How well do first-principles methods describe K4Hf3Se14 (C2/c)?

Band gap: calculated: r2SCAN+rVV10 1.75 eV; HSE06 2.30 eV | measured: 2.02 eV (optical)